First-principles data

When PbNi₃O₆ (C2/m) is calculated with r2SCAN+rVV10, the maximum local magnetic moment is 1.57 μ_B, the Js is 0.00 T and the ferromagnetic stabilization energy relative to the lowest competing magnetic order is -12 meV per magnetic atom.

We ran DFT-PBE on VMoCo₂ (Fm3̄m) and found that its maximum local magnetic moment is 1.45 μ_B, its Js is 0.99 T, its absolute spin polarisation at the Fermi level is 55 % and its ferromagnetic stabilization energy relative to the lowest competing magnetic order is 14 meV per magnetic atom.

We ran r2SCAN+U on MgFe₂F₆ (P1) and found that its maximum local magnetic moment is 3.48 μ_B, its Js is 0.44 T and its ferromagnetic stabilization energy relative to the lowest competing magnetic order is -8.5 meV per magnetic atom.

When NaBaFeF₅ (I4/mmm) is calculated with DFT-r2SCAN, the maximum local magnetic moment is 3.46 μ_B, the Js is 0.00 T and the ferromagnetic stabilization energy relative to the lowest competing magnetic order is -1 meV per magnetic atom.

When CsAcRu₂O₇ (P4/mmm) is calculated with DFT-r2SCAN, the maximum local magnetic moment is 1.18 μ_B, the Js is 0.00 T and the ferromagnetic stabilization energy relative to the lowest competing magnetic order is -48 meV per magnetic atom.

We ran r2SCAN+U on Mn₂Sb₂O₅ (C2) and found that its maximum local magnetic moment is 3.99 μ_B, its Js is 0.00 T and its ferromagnetic stabilization energy relative to the lowest competing magnetic order is -64.4 meV per magnetic atom.

When PbFCl-type UOCl is calculated with r2SCAN+U, the maximum local magnetic moment is 2.39 μ_B, the Js is 0.00 T and the ferromagnetic stabilization energy relative to the lowest competing magnetic order is -14 meV per magnetic atom.

We ran DFT-r2SCAN on Co₂IrPt₂ (P4₁2₁2) and found that its maximum local magnetic moment is 2.20 μ_B, its Js is 0.98 T, its absolute spin polarisation at the Fermi level is 35 % and its ferromagnetic stabilization energy relative to the lowest competing magnetic order is 126 meV per magnetic atom.

We ran DFT-r2SCAN on MnVO₄ (P2₁/c) and found that its maximum local magnetic moment is 2.65 μ_B, its Js is 0.81 T, its absolute spin polarisation at the Fermi level is 100 % and its ferromagnetic stabilization energy relative to the lowest competing magnetic order is 15 meV per magnetic atom.

We ran r2SCAN+rVV10 on MgMn4ZnAs4 (I-42m) and found that its maximum local magnetic moment is 3.95 μ_B, its Js is 0.00 T and its ferromagnetic stabilization energy relative to the lowest competing magnetic order is -455.6 meV per magnetic atom.

We ran DFT-r2SCAN on Fe₄RuRh₃ (P4/mmm) and found that its maximum local magnetic moment is 3.45 μ_B, its Js is 1.96 T, its absolute spin polarisation at the Fermi level is 55 % and its ferromagnetic stabilization energy relative to the lowest competing magnetic order is 39.8 meV per magnetic atom.

We ran DFT-r2SCAN on V2SbAsO6 (R3) and found that its maximum local magnetic moment is 1.41 μ_B and its Js is 0.00 T.

When Li₂CrO₃ (C2/c) is calculated with r2SCAN+U, the maximum local magnetic moment is 1.57 μ_B, the Js is 0.00 T and the ferromagnetic stabilization energy relative to the lowest competing magnetic order is -2 meV per magnetic atom.

We ran r2SCAN+U+rVV10 on Co2TiO4 (Imma) and found that its maximum local magnetic moment is 2.57 μ_B, its Js is 0.00 T and its ferromagnetic stabilization energy relative to the lowest competing magnetic order is -19 meV per magnetic atom. When Co2TiO4 (alloy, Fd-3m) is measured, the ordered moment is 2.11 μB (for Co, 1.6 K, neutron powder diffraction).

We ran DFT-PBE on EuIBr (Pnma) and found that its maximum local magnetic moment is 6.90 μ_B, its Js is 0.82 T and its ferromagnetic stabilization energy relative to the lowest competing magnetic order is 2 meV per magnetic atom.

When CsFe₂F₇ (P4/mmm) is calculated with r2SCAN+U, the maximum local magnetic moment is 4.03 μ_B, the Js is 0.00 T and the ferromagnetic stabilization energy relative to the lowest competing magnetic order is -135 meV per magnetic atom.

When CuCoMnF6 (C2/c) is calculated with r2SCAN+U, the maximum local magnetic moment is 4.17 μ_B, the Js is 0.77 T and the ferromagnetic stabilization energy relative to the lowest competing magnetic order is -47 meV per magnetic atom.

We ran r2SCAN+U on LiFeSi₂O₆ clinopyroxene (P2₁/c) and found that its maximum local magnetic moment is 3.98 μ_B, its Js is 0.00 T and its ferromagnetic stabilization energy relative to the lowest competing magnetic order is -7 meV per magnetic atom.

We ran r2SCAN+U on calcium ferrate(IV) (R3̄c) and found that its maximum local magnetic moment is 3.48 μ_B, its Js is 0.87 T and its absolute spin polarisation at the Fermi level is 100 %. Measurements on CaFeO3 (Pnma) find an ordered moment of 3.5 μB (for Fe, the larger of two Fe moments, in a spiral model, at 15 K, by neutron diffraction, on a powder).

We ran DFT-r2SCAN on U2BC (C2/m) and found that its maximum local magnetic moment is 0.70 μ_B, its Js is 0.00 T, its absolute spin polarisation at the Fermi level is 0.0 % and its ferromagnetic stabilization energy relative to the lowest competing magnetic order is -17 meV per magnetic atom.

We ran DFT-r2SCAN on Fe₃Co₂ (R3̄m) and found that its maximum local magnetic moment is 3.00 μ_B, its Js is 2.47 T, its absolute spin polarisation at the Fermi level is 38 % and its ferromagnetic stabilization energy relative to the lowest competing magnetic order is 231 meV per magnetic atom. When Co0.4Fe0.6 (alloy) is measured, the saturation magnetisation is 2.45 T (film, electrodeposited with boron reducer, as deposited).

When Er7Si2Po2 (Imm2) is calculated with DFT-r2SCAN (remark: 4f moments left out), the maximum local magnetic moment is 0.14 μ_B, the Js is 0.07 T and the absolute spin polarisation at the Fermi level is 13 %.

When K₂CoO₃ (Cmcm) is calculated with r2SCAN+rVV10, the maximum local magnetic moment is 2.75 μ_B, the Js is 0.00 T and the ferromagnetic stabilization energy relative to the lowest competing magnetic order is -390 meV per magnetic atom.

We ran r2SCAN+rVV10 on potassium tetrafluorocuprate(II) (P2₁/c) and found that its maximum local magnetic moment is 0.76 μ_B, its Js is 0.11 T and its ferromagnetic stabilization energy relative to the lowest competing magnetic order is 0.0 meV per magnetic atom.

When NaMnVO4 (Cc) is calculated with r2SCAN+U, the maximum local magnetic moment is 4.07 μ_B, the Js is 0.00 T and the ferromagnetic stabilization energy relative to the lowest competing magnetic order is -10 meV per magnetic atom.

We ran DFT-r2SCAN on MnFeB₂ (Amm2) and found that its maximum local magnetic moment is 2.47 μ_B, its Js is 1.55 T, its absolute spin polarisation at the Fermi level is 19 % and its ferromagnetic stabilization energy relative to the lowest competing magnetic order is 43 meV per magnetic atom. As measured, MnFeB2 (alloy, Pnma) has a saturation moment per atom of 0.6816 μB (magnetometry).

When Cu₃O₄ (C2/m) is calculated with r2SCAN+rVV10 (remark: the magnetic order is undecided), the maximum local magnetic moment is 0.26 μ_B, the Js is 0.16 T, the absolute spin polarisation at the Fermi level is 53 % and the ferromagnetic stabilization energy relative to the lowest competing magnetic order is 0.0 meV per magnetic atom.

We ran r2SCAN+U on LiFe2F6 (P1) and found that its maximum local magnetic moment is 4.05 μ_B, its Js is 0.11 T and its ferromagnetic stabilization energy relative to the lowest competing magnetic order is -57 meV per magnetic atom.

When Mn₅VO₈ (P1̄) is calculated with r2SCAN+U (remark: the magnetic order is undecided), the maximum local magnetic moment is 4.03 μ_B, the Js is 0.15 T and the ferromagnetic stabilization energy relative to the lowest competing magnetic order is -23 meV per magnetic atom.

When Sr₂Cr₃CoAs₄ (C2/m) is calculated with DFT-r2SCAN, the maximum local magnetic moment is 3.46 μ_B, the Js is 0.47 T, the absolute spin polarisation at the Fermi level is 100 % and the ferromagnetic stabilization energy relative to the lowest competing magnetic order is -44 meV per magnetic atom.

When BaFe₂P₂ (I4/mmm) is calculated with DFT-r2SCAN, the maximum local magnetic moment is 2.55 μ_B, the Js is 0.00 T, the absolute spin polarisation at the Fermi level is 0.0 % and the ferromagnetic stabilization energy relative to the lowest competing magnetic order is -205 meV per magnetic atom.

When FeWF₆ (P1̄) is calculated with r2SCAN+U, the maximum local magnetic moment is 3.45 μ_B, the Js is 0.21 T and the ferromagnetic stabilization energy relative to the lowest competing magnetic order is -25 meV per magnetic atom.